Computed values

hexagonal Cr2CN (space group P-6m2), uniaxially strained by -4.5% along [0001] by SCAN => theoretical bandgap 0.00 eV
TaWMo2Se8 (space group Pmm2) by vdW-DF-cx => theoretical bandgap 0.00 eV
tetragonal barium triselenide (space group P-421m), +2.25% equibiaxial strain in (001) by WC => theoretical bandgap 0.88 eV; vs lab value: unstrained BaSe3 (P-421m): band gap 1.6 eV (powder, optical absorption edge)
trigonal lutetium oxysulfide (space group P-3m1) by AM05 => theoretical bandgap 3.00 eV; vs lab value: optical gap 4.48 eV (at an unstated temperature, by diffuse reflectance, on a powder)
trigonal HfSn3S2Se6 (space group P3m1), under biaxial strain of +1.6% in the (0001) plane, other dimensions fixed by HSE06@PBE => theoretical bandgap 1.23 eV
tetragonal ordered Mg0.25Zn0.75O (space group I-42m), +2.4% equibiaxial strain in (001) by DFT-r2SCAN => theoretical bandgap 1.73 eV; vs lab value: Mg0.25Zn0.75O (alloy, wurtzite, P63mc): band gap 3.8 eV (film, 300 K, optical absorption)
rhombohedral BaAl2HfO6 (space group R32), pressurized to 6 GPa by HSE06@PBE => theoretical bandgap 5.04 eV
monoclinic cadmium metastannate (space group C2/m), +2.4% equibiaxial strain in (100) by mBJ => theoretical bandgap 2.66 eV; vs lab value: unstrained CdSnO3 (perovskite): band gap 3.0 eV